First-principles data

Experimentally, LiFePO4 (Pnma) has a = 10.332, b = 6.01, c = 4.692 Å (diffraction, on the paper's own axes). revPBE gives olivine lithium iron(II) phosphate a lattice constant a of 10.558 Å, a lattice constant b of 6.098 Å and a lattice constant c of 4.790 Å.

Measurements on CaTiO3 (Pm-3m) find a = 3.897 Å (cubic perovskite). r²SCAN+D4 predicts that cubic CaTiO3 in Pm-3m has a lattice constant a of 3.845 Å.

Measurements on Pt3Sc (Pm-3m) find a = 3.958 Å (ordered Cu3Au type). HSEsol predicts that L12 Pt3Sc has a lattice constant a of 3.937 Å.

r²SCAN-L predicts that B33 PtZr has a lattice constant a of 3.453 Å, a lattice constant b of 10.412 Å and a lattice constant c of 4.300 Å.

r²SCAN+D3 gives diiridium trisulfide in Pbcn a lattice constant a of 8.464 Å, a lattice constant b of 6.004 Å and a lattice constant c of 6.142 Å.

Measurements on Rh2Ho (Fd-3m) find a = 7.425 Å (diffraction). PBEsol gives C15 Rh2Ho a lattice constant a of 7.412 Å.

In experiments on Ta2Mn3O8 (I41/a), a = 11.273 Å (tetragonal anion-deficient fluorite-related, 300 K, powder neutron diffraction). r²SCAN gives Ta2Mn3O8 in I41/a a lattice constant a of 11.238 Å.

When LiCuVO4 (Imma) is measured, a = 5.662, b = 5.809, c = 8.758 Å (diffraction, on the paper's own axes). r²SCAN+U gives LiCuVO4 in Imma a lattice constant a of 5.647 Å, a lattice constant b of 5.760 Å and a lattice constant c of 8.740 Å.

As measured, Rb2S (Fm-3m) has a = 7.64 Å (CaF2 type (C1)). vdW-DF2 gives cubic dirubidium sulfide a lattice constant a of 7.900 Å.

Experimentally, Mn2Sb (P4/nmm) has a = 4.08, c = 6.56 Å (Cu2Sb type). rVV10 gives Cu2Sb-type dimanganese antimonide a lattice constant a of 3.953 Å and a lattice constant c of 6.369 Å.

In experiments on Zn2P2S6 (C2/m), a = 5.98, b = 10.347, c = 6.806 Å (295 K, powder XRD, on the paper's own axes). RPBE predicts that zinc hexathiohypodiphosphate in C2/m has a lattice constant a of 6.094 Å, a lattice constant b of 10.556 Å, a lattice constant c of 8.575 Å and a cell angle β of 105.55 degrees.

Measurements on Pt (Fm-3m) find a = 3.92 Å (fcc). vdW-DF3-opt2 gives Pt in Fm-3m a lattice constant a of 3.946 Å.